Simulation summary

[HSE06 hybrid DFT] HfRh4In2Si in P4/mmm, no. 123, biaxially strained by +2% in the (001) plane: computed band gap = 0.00 eV
[DFT-LDA] α-PbO2-type magnesium hydride, ε = +1.6% along [010], all other strain components zero: computed band gap = 3.36 eV
[DFT (PBEsol)] ordered Cs0.5Rb1.5Cd2OTe2 in P1, no. 1: computed band gap = 1.40 eV
[SCAN] Pb3HgTe4 in P4/mmm, no. 123, under 4 GPa pressure: computed band gap = 0.00 eV
[rev-vdW-DF2] zirconium triselenide in Cmcm, no. 63: computed band gap = 0.00 eV; vs expt.: ZrSe3 (P21/m): band gap = 1.1 eV (single crystal, 295 K, optical absorption)
[r2SCAN meta-GGA] Fe2Pt7 in P-62m, no. 189: computed band gap = 0.00 eV
[GW (G0W0@HSE06)] ordered In0.4Ga0.6As in Imm2, no. 44: computed band gap = 1.01 eV; vs expt.: In0.4Ga0.6As (alloy, F-43m): band gap = 0.9 eV (polycrystal, direct, n-type, extrapolated to 0 K, optical absorption)
[MVS] W3InO9 in P6mm, no. 183: computed band gap = 0.00 eV